Simulation summary

Q: What does r2SCAN give for D022 vanadium trialuminide?
A: The formation energy is -0.3 eV per atom.
Experiment gives VAl3 (I4/mmm) a formation enthalpy of -111 kJ/mol (at 298 K, by calorimetry).

Q: What does SCAN give for Mg₂Cu (Fddd)?
A: The formation energy is -0.2 eV per atom.
When it is measured, the formation enthalpy is -28.8 kJ/mol (298 K).

Task: estimate the HSE06 result for B2 cesium iodide.
Answer: formation energy -1.7 eV per atom
Experimentally, CsI (Pm-3m) has a formation enthalpy of -351 kJ/mol (298 K, thermochemical tables).

Q: What does SCAN give for monoclinic thorium dicarbide?
A: The formation energy is -0.3 eV per atom.
Experimentally, it has a formation enthalpy of -117.2 kJ/mol (monoclinic, 298 K).

Q: What does revPBE+D3 give for ScCo₂ (Fd-3m)?
A: The formation energy is -0.4 eV per atom.
As measured, it has a formation enthalpy of -97.5 kJ/mol (give or take 0.022, by direct synthesis calorimetry).

Q: What does PBE+D3 give for Al₂SiO₄(OH)₂ (Pnma)?
A: The formation energy is -2.4 eV per atom.

Q: What does BLYP give for WAl4 (Cm)?
A: The formation energy is -0.2 eV per atom.

Task: estimate the r2SCAN result for spinel ZnFe2O4 (Fd-3m).
Answer: formation energy -1.6 eV per atom
Experiment gives it a formation enthalpy of -1169.4 kJ/mol.

Q: What does vdW-DF-cx give for omeiite (OsAs₂) (Pnnm)?
A: The formation energy is -0.2 eV per atom.

Q: What does r2SCANh give for calcium tantalum oxynitride (CaTaO₂N) (Pmc2₁)?
A: The formation energy is -2.7 eV per atom.

Q: What does vdW-DF3-opt2 give for LaNi (Cmcm)?
A: The formation energy is -0.4 eV per atom.
When LaNi (Cmcm) is measured, the formation enthalpy is -49.6 kJ/mol (298 K, high temperature calorimetry).

Task: estimate the revPBE result for rutile-type iron(II) fluoride.
Answer: formation energy -1.8 eV per atom
In the lab, it shows a formation enthalpy of -711.3 kJ/mol (298 K).

Task: estimate the BEEF-vdW, with its ensemble's spread result for inverse Heusler Fe₂CoSi (F-43m).
Answer: formation energy -0.3 eV per atom

Q: What does revPBE give for uranium diboride (UB₂) (P6/mmm)?
A: The formation energy is -0.6 eV per atom.
Measurements on it find a formation enthalpy of -164 kJ/mol (hexagonal).

Q: What does RPBE give for Na₂In₂SiS₆ (Cc)?
A: The formation energy is -0.8 eV per atom.

Task: estimate the HSEsol result for ThCr2Si2-type BaPd₂As₂.
Answer: formation energy -0.9 eV per atom

Q: What does PBE give for stibnite antimony trisulfide (Pnma)?
A: The formation energy is -0.3 eV per atom.
Experimentally, it has a formation enthalpy of -36 kcal/mol (298 K).

Task: estimate the revPBE result for potassium niobate (KNbO₃) (Pm-3m).
Answer: formation energy -2.3 eV per atom
When KNbO3 (orthorhombic perovskite, Amm2) is measured, the formation enthalpy is -2.769 eV/atom (powder, 298 K, oxide melt solution calorimetry with thermochemical cycle).

Q: What does HSE06, corrected for spin-orbit coupling give for cerussite (PbCO3) (Pnma)?
A: The formation energy is -1.3 eV per atom.
Experimentally, it has a formation enthalpy of -699.2 kJ/mol (cerussite, 298.15 K).

Q: What does PBEsol give for Ba₂GaSe₄ (P2₁/c)?
A: The formation energy is -1.4 eV per atom.

Q: What does PBE give for Be2(BO3)(OH) (Pbca)?
A: The formation energy is -2.4 eV per atom.

Task: estimate the HSE06 result for B2 RuAl (Pm-3m).
Answer: formation energy -0.8 eV per atom
When it is measured, the formation enthalpy is -124 kJ/mol, or -0.643 eV per atom (give or take 0.017, by direct synthesis calorimetry).

Task: estimate the revTPSS result for theta-CuAl2 (I4/mcm).
Answer: formation energy -0.2 eV per atom
When CuAl2 (I4/mcm) is measured, the formation enthalpy is -9.75 kcal/mol (298 K).

Q: What does revPBE+D3 give for LaCoGe₃ (I4mm)?
A: The formation energy is -0.7 eV per atom.

Task: estimate the PBE+D3 result for hauerite (manganese disulfide) (Pa-3).
Answer: formation energy -0.6 eV per atom
In experiments on it, the formation enthalpy is -210 kJ/mol (298 K, thermochemical tables).

Task: estimate the RPA result for yttrium tetraboride (YB₄) (P4/mbm) (r2SCAN-optimized structure).
Answer: formation energy -0.6 eV per atom
In the lab, it shows a formation enthalpy of -0.5425 eV/atom (UB4 type, 298 K, reaction calorimetry with Pt).

Q: What does HSE06 give for Rb4Ge(P2S6)2 (C2/c)?
A: The formation energy is -0.7 eV per atom.

Q: What does revPBE give for Cs3Nb2AsSe11 (Cc)?
A: The formation energy is -0.7 eV per atom.

Task: estimate the optB88-vdW result for Co₂VGa (Fm-3m).
Answer: formation energy -0.3 eV per atom
Experiment gives it a formation enthalpy of -113 kJ/mol (at 298 K, by direct synthesis calorimetry).

Q: What does HSE06, corrected for spin-orbit coupling give for chalcopyrite-type zinc tin phosphide?
A: The formation energy is -0.3 eV per atom.
As measured, it has a formation enthalpy of -86.6 kJ/mol, or -0.224 eV/atom.

Task: estimate the RPBE result for NaV₂O₄ (C2/c).
Answer: formation energy -2.1 eV per atom

Task: estimate the revPBE result for stibnite-type bismuth sulfide (remark: it relaxed far from the starting structure).
Answer: formation energy -0.3 eV per atom
Experimentally, it has a formation enthalpy of -143.1 kJ/mol (298 K, tabulated standard enthalpy of formation).